First-principles data

zirconium silicon sulfide [P4/nmm, #129]
functional: DFT (LDA)
average volume per atom: 16.3 Å³ per atom
measured: volume = 16.95 Å³/atom (diffraction)

Rb2Zn3(SeO3)4 [P21/c, #14]
functional: revPBE+D3
average volume per atom: 17.7 Å³ per atom
measured: volume = 17.32 Å³/atom (293 K, diffraction)

CsCl-type LuPd [Pm-3m]
functional: OFR2
average volume per atom: 19.6 Å³ per atom
measured: volume = 19.91 Å³/atom (diffraction)

body-centered cubic vanadium metal
functional: hybrid DFT (HSE06)
average volume per atom: 13.3 Å³ per atom
measured: volume = 13.73 Å³/atom (diffraction)

mercury dichloride [Pnma, #62]
functional: B3LYP
remark: it relaxed far from the starting structure
average volume per atom: 37.9 Å³ per atom
measured: volume = 27.37 Å³/atom (diffraction)

β-K2SO4-type dibarium silicate
functional: DFT (PBE)
average volume per atom: 16.4 Å³ per atom
measured: volume = 15.84 Å³/atom (diffraction)

CuAs2O4 [P42/mbc]
functional: rev-vdW-DF2
average volume per atom: 15.1 Å³ per atom
measured: volume = 14.69 Å³/atom (diffraction)

titanium nickel oxide (Ti4Ni2O) [Fd-3m, #227]
functional: r2SCANh
average volume per atom: 12.8 Å³ per atom
measured: volume = 12.98 Å³/atom (diffraction)

kagome Fe3Sn2
functional: vdW-DF-cx
average volume per atom: 15.6 Å³ per atom

iridium trisilicide [P63mc, #186]
functional: r2SCAN+D3
average volume per atom: 15.2 Å³ per atom
measured: volume = 13.57 Å³/atom (diffraction)

rubidium chlorate [R3m, #160]
functional: revPBE
remark: it relaxed far from the starting structure
average volume per atom: 23.3 Å³ per atom
measured: volume = 17.51 Å³/atom (diffraction)

europium bismuth tungsten oxide (EuBiW2O9) [Pnma, #62]
functional: HSEsol
average volume per atom: 13.7 Å³ per atom
measured: volume = 13.99 Å³/atom (293 K, diffraction)

intermetallic TmAu2 [I4/mmm, #139]
functional: DFT (r2SCAN)
average volume per atom: 20.0 Å³ per atom
measured: volume = 19.69 Å³/atom (diffraction)

barium zinc diphosphate [P-1, #2]
functional: DFT (PBE)
average volume per atom: 13.8 Å³ per atom
measured: volume = 13.01 Å³/atom (diffraction)

antifluorite dilithium oxide
functional: vdW-DF3-opt2
average volume per atom: 8.1 Å³ per atom
measured: volume = 8.18 Å³/atom (diffraction)

rock salt thorium nitride
functional: DFT (PBE)
average volume per atom: 17.3 Å³ per atom
measured: volume = 17.01 Å³/atom (diffraction)

ottemannite ditin trisulfide [Pnma, #62]
functional: PET-OMATPES (a learned potential that was trained on r2SCAN), at its own relaxed structure and not DFT's
average volume per atom: 24.9 Å³ per atom
measured: volume = 23.28 Å³/atom (diffraction)

rock salt germanium(II) telluride
functional: revPBE
average volume per atom: 27.8 Å³ per atom
measured: volume = 27.16 Å³/atom (diffraction)

orthorhombic trichromium dicarbide
functional: DFT (PBE)
average volume per atom: 8.8 Å³ per atom
measured: volume = 9.02 Å³/atom (diffraction)

Ti3GeC2 MAX phase
functional: DFT (LDA)
average volume per atom: 11.7 Å³ per atom

columbite calcium metaniobate
functional: PET-OMat (a learned potential that was trained on PBE), at its own relaxed structure and not DFT's
average volume per atom: 13.2 Å³ per atom
measured: volume = 12.41 Å³/atom (diffraction)

Tm2ZnS4 [Pnma]
functional: HSE06+D3
average volume per atom: 22.3 Å³ per atom
measured: volume = 23.21 Å³/atom (diffraction)

pyrite-type PtSb2 [Pa-3]
functional: r2SCAN-L
average volume per atom: 23.4 Å³ per atom
measured: volume = 22.28 Å³/atom (diffraction)

YbFe2O4 [R-3m]
functional: vdW-DF-cx
average volume per atom: 12.2 Å³ per atom
measured: volume = 12.33 Å³/atom (diffraction)